{"compound": "Ir3Ge", "space_group": "Fm-3m", "method": "r2SCAN meta-GGA", "volume [Å³ per atom]": 14.6}
{"compound": "Zr2HfS2Se4", "space_group": "P3m1", "system": "(0001) biaxial strain, ε = +0.75%", "method": "rVV10", "volume [Å³ per atom]": 25.2}
{"compound": "LaZn4", "space_group": "Cmcm", "method": "MACE-MPA-0 (machine-learned potential)", "volume [Å³ per atom]": 20.0, "lab value": "volume 20.01 Å³/atom (296 K, diffraction)"}
{"compound": "naphthalene (C10H8)", "system": "pressure: 1 GPa", "method": "r²SCAN+rVV10", "volume [Å³ per atom]": 8.4, "lab value": "C10H8 (P21/c) at ambient pressure: volume 9.50 Å³/atom (80 K, diffraction)"}
{"compound": "BeCu2PbSe4", "space_group": "I-42m", "method": "r2SCAN meta-GGA", "volume [Å³ per atom]": 22.3}
{"compound": "Fe3Pt2Pd3", "space_group": "P-4m2", "system": "(001) biaxial strain, ε = +1.5%", "method": "EAM (force field)", "volume [Å³ per atom]": 13.5}
{"compound": "PtSTe", "space_group": "F-43m", "method": "TM", "volume [Å³ per atom]": 24.4}
{"compound": "InPd6Te", "space_group": "P4/mmm", "system": "-1% uniaxial strain parallel to [110]", "method": "DFT (PBEsol)", "volume [Å³ per atom]": 15.9}
{"compound": "ordered CoGa0.8Al0.2", "space_group": "P4/mmm", "method": "r2SCAN meta-GGA", "volume [Å³ per atom]": 11.5}
{"compound": "TaSi2", "space_group": "Pnma", "method": "PET-OMat-S (machine-learned potential)", "volume [Å³ per atom]": 15.5, "lab value": "TaSi2 (P6422): volume 14.47 Å³/atom (diffraction)"}
{"compound": "LaMnPdSb2", "space_group": "P4/nmm", "method": "DFT (PBEsol)", "volume [Å³ per atom]": 21.7}
{"compound": "BiO2", "space_group": "C2/c", "system": "(100) biaxial strain, ε = +3%", "method": "MACE-MPA-0 (machine-learned potential)", "volume [Å³ per atom]": 16.7, "lab value": "unstrained BiO2 (C2/c): volume 13.98 Å³/atom (diffraction)"}
{"compound": "AsOF", "space_group": "P21", "system": "(010) biaxial strain, ε = -1%", "method": "rev-vdW-DF2", "volume [Å³ per atom]": 16.2}
{"compound": "Mg3Zn5S6Se2", "space_group": "P3m1", "method": "PET-MAD-S 1.6 (machine-learned potential)", "volume [Å³ per atom]": 21.5}
{"compound": "V3Cr2", "space_group": "R-3m", "method": "r2SCAN meta-GGA", "volume [Å³ per atom]": 12.4}
{"compound": "C8H7NTe2", "space_group": "P21", "method": "r²SCAN+D4", "volume [Å³ per atom]": 13.2}
{"compound": "La4Au3Li", "space_group": "Pmm2", "method": "DFT (PBEsol)", "volume [Å³ per atom]": 26.7}
{"compound": "Pb3HgTe4", "space_group": "P4/mmm", "system": "pressure: 4 GPa", "method": "PET-MAD-S 1.6 (machine-learned potential)", "volume [Å³ per atom]": 30.9}
{"compound": "MgLa3S", "space_group": "Pmmm", "method": "HISS", "volume [Å³ per atom]": 33.8}
{"compound": "LaLuAsBi", "space_group": "R3m", "system": "(0001) biaxial strain, ε = +3%", "method": "r2SCAN meta-GGA", "volume [Å³ per atom]": 30.5}
{"compound": "GeScSbTe4", "space_group": "Cm", "method": "r²SCAN+rVV10", "volume [Å³ per atom]": 30.8}
{"compound": "LuAuO2", "space_group": "R-3m", "method": "SevenNet-l3i5 (machine-learned potential)", "volume [Å³ per atom]": 15.9}
{"compound": "Li2AgAsI6", "space_group": "R-3", "method": "HSE06 hybrid DFT", "volume [Å³ per atom]": 32.1}
{"compound": "TaWMo4CuIr", "space_group": "Pmm2", "system": "(010) biaxial strain, ε = +1%", "method": "DFT (PBEsol)", "volume [Å³ per atom]": 15.3}
{"compound": "SiO2", "space_group": "P6322", "system": "-2.4% uniaxial strain along [0001]", "method": "non-SCC DFTB (tight binding)", "volume [Å³ per atom]": 14.6, "lab value": "unstrained SiO2 (P3221): volume 12.55 Å³/atom (diffraction)"}
{"compound": "Sr4N2FBr", "space_group": "R-3m", "method": "HSE06 hybrid DFT", "volume [Å³ per atom]": 21.7}
{"compound": "LaCuInGa2", "space_group": "Imm2", "method": "PET-OMat-S (machine-learned potential)", "volume [Å³ per atom]": 21.1}
{"compound": "NbCoNiAl", "space_group": "F-43m", "method": "r2SCAN meta-GGA", "remark": "doubtful", "volume [Å³ per atom]": 13.2}
{"compound": "Na4C4P3N", "space_group": "Pmm2", "method": "r2SCAN meta-GGA", "volume [Å³ per atom]": 20.1}
{"compound": "D0a TaNi3", "system": "(001) biaxial strain, ε = -1.5%", "method": "PET-OMAD-S (machine-learned potential)", "volume [Å³ per atom]": 11.7, "lab value": "unstrained TaNi3 (Pmmn): volume 12.22 Å³/atom (diffraction)"}
{"compound": "Sr6ZnIn", "space_group": "Cmmm", "method": "BEEF-vdW", "volume [Å³ per atom]": 44.1}
{"compound": "ZrTi5Ga2O2", "space_group": "Amm2", "method": "DFT (PBEsol)", "volume [Å³ per atom]": 13.7}